Simulation summary

Within PBE, Sr2CuS3 [P-6] is found to have a mean atomic volume of 31.3 Å^3/atom.
Within PET-OMAD-S (machine-learned potential), In4BP5 [Cm] is found to have a bulk modulus B_0 of 74 GPa.
magnesium metasilicate [R3c] was studied in PBE, where its lattice constant a equals 4.877 angstrom, its lattice constant c equals 12.57 angstrom, its density equals 3.863 g cm⁻³ and its mean nearest-neighbor separation equals 1.820 angstrom. In experiments on MgSiO3 (phase not stated), the density is 3.19 g/cm³ (monoclinic).
Within LAK, Cr7MoN8 [Cm] (remark: doubtful) is found to have a DOS within ~0.4 eV of E_F of 0.549 states/eV per atom.
YNbO4 [P21/c] was studied in HSE06@PBE, where its calculated direct band gap equals 4.123 eV. Measurements on YNbO4 (C2/c) find an optical gap of 4.4 eV (at an unstated temperature, from Tauc plots of transmittance, on a single crystal).
Heusler Ni2MnSn was studied in LDA (VWN), where its net spin moment equals 0.99 Bohr magnetons per atom. When Ni2MnSn (Fm-3m) is measured, the saturation moment per atom is 1.01 μB (L21).
fcc cobalt metal (in the ferromagnetic phase) was studied in PBEsol, where its net spin moment equals 1.63 Bohr magnetons per atom. As measured, Co (fcc, Fm-3m) has a saturation moment per atom of 1.753 μB (0 K).
Within SevenNet-0 (machine-learned potential), LaFeGe [P-62m] is found to have a mean atomic volume of 20.7 Å^3/atom.
Within r2SCAN, PdCd [P-6m2] (at the lattice parameters of AgCd) is found to have a Debye temperature from elastic constants of 194.5 K.
LiInCo4Se8 [F-43m] was studied in PBEsol, where its lattice constant a equals 10.21 angstrom, its density equals 6.179 g cm⁻³ and its mean nearest-neighbor separation equals 2.391 angstrom.
Within GW (G0W0 from PBE), Al2PAs [P3m1] is found to have a calculated direct band gap of 2.793 eV.
Within MS2, NbW2Ge3Si3 [I4mm] is found to have a DOS within ~0.2 eV of E_F of 0.245 states/eV per atom.
V3InO6 [R3] ((10-10)-layered antiferromagnetic order) was studied in LDA+U (remark: doubtful: the run may have ended in a false, metastable or unconverged electronic or spin state), where its calculated band-gap energy equals 1.55 eV.
Zr4C3N [R-3m] was studied in PBE, where its DOS within ~0.2 eV of E_F equals 0.166 states/eV per atom.
K2PbO3 [Cmcm] was studied in HSE06@PBE, where its calculated direct band gap equals 2.675 eV.
Within GFN1-xTB (tight binding), ordered InP0.2As0.8 [I-4m2] (+1.5% equibiaxial strain in (001)) is found to have an E_strained − E_unstrained of 1.901 meV/atom and a mean biaxial stress (tension positive) of 0.739 GPa.
Within r2SCAN, a two-dimensional structure of ordered Hf0.5Ti0.5SSe is found to have a CBM depth below vacuum of 5.46 eV.
Within PBEsol, ordered Ba0.75Sr0.25CoO3 [Pm] (non-spin-polarized) (remark: doubtful) is found to have a DOS within ~0.4 eV of E_F of 0.688 states/eV per atom.
Within PBEsol, Sc2YAlN4 [P4/mmm] is found to have a min. optical phonon freq. at Γ (imag. as negative) of -186.4 cm^-1.
NbAsO5 [P4/nmm] (-2% uniaxial strain along [110]) was studied in PBE, where its lattice constant a equals 6.726 angstrom, its lattice constant c equals 4.188 angstrom, its density equals 4.346 g cm⁻³, its mean nearest-neighbor separation equals 1.721 angstrom, its shortest bond length from O to its first coordination sphere equals 1.701 angstrom and its longest O–X distance (X = first-shell neighbor) equals 1.772 angstrom.
A two-dimensional structure of molybdenum(IV) telluride (-1.2% in-plane biaxial strain) was studied in PBE, where its CBM depth below vacuum equals 3.65 eV.
Within PBEsol, Ag2CoPb [Fm-3m] (remark: not the ground state) is found to have a calculated band-gap energy of 0.00 eV.
BaInSb [I41md] was studied in PBEsol, where its DOS within ~0.2 eV of E_F equals 0.507 states/eV per atom.
CsLuTi2O6 [Amm2] (at 4.5 gigapascals) was studied in AM05, where its electron effective mass equals 1.49 m₀.